Simulation summary

Crystal & Symmetry & Case & Method & Remark & Result & experimental value \\
\hline
Ruddlesden-Popper Sr2TiO4 & I4/mmm & - & CHGNet 0.3.0 (machine-learned potential) & without LO-TO splitting & highest-frequency Γ mode without LO–TO splitting 522 cm^-1 & highest zone-centre phonon 578 cm⁻¹ (powder, Raman) \\
Ga$_5$AlP$_3$As$_3$ & Pm & (010)-plane biaxial strain: +1.2% & GFN1-xTB (tight binding) & - & cell volume per atom 23.3 Å3/atom & - \\
KLaSn$_2$O$_6$ & P4/mmm & relaxed from the Cm phase & PBEsol+D3 & - & E$_{form}$ -2.35 eV/atom & - \\
Ge$_2$C$_3$ & R3m & - & GFN1-xTB (tight binding) & doubtful: it relaxed to a cell whose proportions differ from the given one's by over 8% & cell volume per atom 11.4 Å3/atom & - \\
CaS$_3$ & Pmm2 & - & DFT-LDA & - & average v$_F$ 13.33 10⁵ m/s & - \\
HfGeO$_4$ & P2/c & - & GGA-PBE & doubtful & hole effective mass m$_h$* harmonically averaged over directions 2.509 m₀ & - \\
ordered In$_{0.5}$Al$_{0.5}$Sb & P$\bar{4}$m2 & at 2 GPa & DFT-LDA & - & calculated minimum vertical band gap 0.848 eV & - \\
GaB5N3Sb3 & P3m1 & at 4.5 GPa & rev-vdW-DF2 & - & cell volume per atom 11.9 Å3/atom & - \\
ordered In$_{0.5}$Ga$_{0.5}$S & - & isolated sheet & GGA-PBEsol & - & unit-cell parameter a 3.692 Å; nearest-neighbor distance averaged over all atoms 2.426 Å; thickness t measured between outermost atomic centres 4.919 Å; distance from sulfur to the closest atom in its first coordination shell 2.370 Å; maximum distance from S to its first-shell neighbors 2.482 Å & - \\
WTiSi$_4$ & Cmme & - & PET-OMAD-S (machine-learned potential) & - & shear modulus (VRH average) 98.30 GPa; E$_{Hill}$ 247.2 GPa; ν (Hill average) 0.257; isotropic aggregate V$_P$ 6.556 km/s; polycrystalline transverse sound velocity 3.748 km/s; Θ$_D$ (elastic) 519.3 K & - \\
SnPtS$_2$Se$_2$ & Pm & at 4 GPa & PBE+D3(BJ) & - & unit-cell parameter a 4.972 Å; cell parameter along the b axis 3.705 Å; c 6.381 Å; calculated density 7.570 g/cm³; nearest-neighbor distance averaged over all atoms 2.470 Å; distance from sulfur to the closest atom in its first coordination shell 2.422 Å & - \\
InB$_3$N$_2$P$_2$ & P3m1 & - & PBE+D3(BJ) & - & average DOS within approximately ±0.2 eV of the Fermi level 0.288 states/eV per atom & - \\
PtCo$_3$SiS$_2$ & R$\bar{3}$m & - & DFT-LDA & - & average DOS within approximately ±0.2 eV of the Fermi level 1.091 states/eV per atom; spin polarization near the Fermi level 0.91 %; maximum local spin moment 0.447 μ_B & - \\
ScAl$_5$N$_6$ & R3 & - & GGA-PBEsol & - & E$_{form}$ -1.53 eV/atom & - \\
LaYV$_2$O$_8$ & I$\bar{4}$m2 & - & GGA-PBEsol & - & calculated band gap E$_g$ 2.94 eV & - \\
FeNi$_2$ & I4/mmm & (001)-plane biaxial strain: +2.4% & SevenNet-0 (machine-learned potential) & - & energy difference ΔE with respect to the unstrained lattice 3.682 meV per atom; avg. in-plane stress (+ = tension) 1.997 GPa & - \\